TiRuZn in I4mm, neutral Ru vacancy, 27-atom cell, from the pure elements by r2SCAN+SOC (remark: doubtful: it includes the strain energy of another functional's geometry) -> defect formation energy 2.29 eV
Y2MnSe4 in Fd-3m, neutral interstitial Cu atom, 28-atom cell by r2SCAN -> largest shift of a host atom 0.204 Å
Sc4PdGa3 in P4/mmm, (110) surface, 11.7 Å film by HSE12 (remark: doubtful: the k-mesh, or the interpolation on it, may be too coarse) -> work function 3.92 eV
VO2 in P-1, (100) surface, 4.6 Å film by r2SCAN -> electron affinity 4.53 eV
LuVO4 in C2/c, substitutional Y impurity at the vanadium site, 1 in 4 by AM05 (remark: doubtful) -> calculated widest gap near the Fermi level 1.898 eV; vs observed: undoped LuVO4 (I41/amd): band gap = 3.79 eV (normal-incidence reflectance maximum)
RbPdF6 in R-3m, (11-20) surface, 3.9 Å film by r2SCAN+rVV10 -> surface energy 0.20 J/m2
SrNiF6 in R-3m, (11-20) surface, 7.1 Å film by r2SCAN+rVV10 -> ionization energy 9.42 eV
half-Heusler YbPtSb, neutral Pt on the Yb site, 24-atom cell, from the pure elements by PBEsol -> defect formation energy 3.16 eV
Ba2PtPd in P21/m, (010) surface, 9.2 Å film by PBEsol -> work function 2.82 eV
CdInSbS in R3m, (11-20) surface, 6.6 Å film by PBEsol -> ionization energy 5.11 eV
TiSnS4 in Imma, (110) surface, 7.5 Å film by HSE06 -> calculated smallest direct gap 1.445 eV
LaYSeS in R3m, substitutional Hf impurity at the Y site, 1 in 7 by HSE12s -> density of states within about 0.4 eV of the Fermi level 0.372 states/eV per atom
YZn3N3 in P63/mmc, Si substituting for N (6-fold site), 4.17% Si by r2SCAN (remark: doubtful: the result may have an error that comes from the set-up or the analysis) -> mean distance from the doped site to its 6 nearest neighbours 2.481 Å
FeSn4 in P4/mcc, (101) surface, 6.4 Å film by PBEsol+DMFT -> largest lasting moment of a d shell in the paramagnet 1.525 μB, largest instantaneous moment of a d shell 2.144 μB
Au2Cu3InSn6 in P-3m1, neutral Sn vacancy (site 2 of 3), 36-atom cell by PBEsol -> density of states within about 0.4 eV of the Fermi level 0.394 states/eV per atom
MgPb2S2Se in P3m1, neutral S vacancy (next to 3 Mg and 3 Pb), 24-atom cell, from the pure elements by PBEsol -> defect formation energy 2.64 eV
TiCoGe in Pnma by r2SCAN+rVV10 -> energy of formation -0.59 eV/atom
Ba2Sc2Cu2TeSe5 in Amm2 by MACE-MPA-0 (machine-learned potential) -> energy of formation -1.43 eV/atom
Sc2FeSi2 in C2/m, substitutional Al impurity at the Si site (3-fold site), 1 in 12 by r2SCAN -> substitution energy 1.21 eV
Ir2Si in Fm-3m by SG4 -> density of states within about 0.4 eV of the Fermi level 0.799 states/eV per atom
IrSe2 in Pnma by r2SCAN+D3(BJ) -> calculated widest gap near the Fermi level 0.237 eV, calculated gap between filled and empty levels 0.237 eV; vs observed: optical gap = 1.0 eV (298 K, approximate)
SrPtGa3 in C2/c, Li substituting for Ga (5-fold site), 1 in 18 by SG4 -> density of states within about 0.4 eV of the Fermi level 0.372 states/eV per atom
Ta4Mn5Al in P4/mmm, neutral Al vacancy, 40-atom cell by SOGGA -> density of states within about 0.4 eV of the Fermi level 0.677 states/eV per atom, spin polarisation near the Fermi level -29.26 %
V4FeGe3 in I4/mcm, (101) surface, 8.5 Å film by BEEF-vdW -> work function 4.59 eV
ordered LaGa0.5Al2.5 in Amm2, substitutional Pb impurity at the Ga site, 1 in 4 by r2SCAN+SOC -> density of states within about 0.4 eV of the Fermi level 0.297 states/eV per atom
TbPtP in P-6m2 by PBEsol -> density of states within about 0.2 eV of the Fermi level 2.490 states/eV per atom, mean Fermi velocity 0.839 10⁵ m/s, spin polarisation near the Fermi level -84.51 %, largest spin moment on one atom 5.902 μB
Pd2Si in P4/nmm, (100) surface, 3.7 Å film by LDA -> density of states within about 0.2 eV of the Fermi level 0.389 states/eV per atom
SrRuPF in P4/nmm, (100) surface, 4.0 Å film by HISS -> electron affinity 3.66 eV
Mg2Pt in I4/mcm by PBEsol -> energy of formation -0.67 eV/atom; vs observed: formation enthalpy = -196 kJ/mol (at 298 K, by solution calorimetry)
epsilon-W2C, substitutional Cr impurity at the W site, 1 in 18 by r2SCAN -> density of states within about 0.4 eV of the Fermi level 0.557 states/eV per atom
Co2Pt in Pnma by HSE06 (remark: doubtful: the cells may be in different spin or electronic states, so their differences needn't come from the stated change) -> net moment 1.51 μB/atom
ilmenite CdSnO3, substitutional Zn impurity at the Cd site, 1 in 8 by r2SCAN -> calculated widest gap near the Fermi level 1.781 eV, calculated gap between filled and empty levels 1.781 eV; vs observed: undoped CdSnO3 (ilmenite, R-3): band gap = 3.07 eV